Calculated properties

Ti2Ni2GeSi (space group R3m)
functional: DFT-PBEsol
computed widest gap near the Fermi level: 0.725 eV
computed gap between filled and empty levels: 0.725 eV

Sc3TiN4 (space group Cmmm), neutral Sc vacancy (site 2 of 2), 32-atom cell
functional: r2SCAN+D3(BJ)-ATM
density of states within about 0.4 eV of the Fermi level: 0.094 states/eV per atom

La2Pd3IrSn4 (space group #21)
functional: optB88-vdW
density of states within about 0.4 eV of the Fermi level: 0.609 states/eV per atom

B6C (space group #166), carbon-site gallium (Ga_C), 25% Ga
functional: MS-B86bl
remark: doubtful: the average over energy may be far from the value at the Fermi level itself, and can even change the other way
density of states within about 0.4 eV of the Fermi level: 0.130 states/eV per atom

(100)-oriented W2Cr surface (space group #139), 7.6 Å film
functional: DFT-PBEsol
surface energy: 3.94 J/m²

Co2Pt2Ni3 (space group #160)
functional: TM
density of states within about 0.4 eV of the Fermi level: 1.129 states/eV per atom
spin polarisation near the Fermi level: -66.09 %
largest spin moment on one atom: 1.884 μB

YAuSi (space group #187)
functional: DFT-PBEsol
remark: doubtful: it relaxed to a cell whose proportions differ from the given one's by over 8%
volume: 19.8 Å³ per atom
observed: YAuSi (P63mc): volume 20.03 Å³/atom (diffraction)

Mn2Co2Ni2Au2N (space group #69)
functional: DFT (LDA)
remark: doubtful: it includes the strain energy of another functional's geometry
energy of mixing from Mn2Ni4Au2N and Mn2Co4Au2N in the I4/mmm structure: 4.478 meV/atom

(110)-oriented MnCoO4 surface (space group #74), 8.0 Å film
functional: HISS
remark: doubtful: this k-mesh is coarse for a metal
ionization potential: 7.90 eV

BaCa2MgSe4 (space group #63), selenium-site bromine (Br_Se) (next to 4 Ca), 1 in 16
functional: hybrid DFT (HSE06)
remark: doubtful: it includes the strain energy of another functional's geometry
substitution energy: 0.85 eV

(110)-oriented CrMnAl2 surface (space group #99), 8.2 Å film
functional: hybrid DFT (HSE06)
work function: 4.77 eV

YCu4Al2 (space group #139)
functional: vdW-DF3-opt2
density of states within about 0.2 eV of the Fermi level: 0.383 states/eV per atom

Ti2Ge (space group #140)
functional: DFT (r2SCAN)
density of states within about 0.4 eV of the Fermi level: 0.571 states/eV per atom

B27 YCu
functional: optB88-vdW
density of states within about 0.4 eV of the Fermi level: 0.797 states/eV per atom

(11-20)-oriented YSiO surface (space group #166), 3.8 Å film
functional: DFT (r2SCAN)
surface energy: 1.29 J/m²

Ca2AgGa5 (space group #11), neutral carbon interstitial (C_i), 32-atom cell, from the pure elements
functional: hybrid DFT (HSE06)
remark: doubtful: it includes the strain energy of another functional's geometry
formation energy: 3.04 eV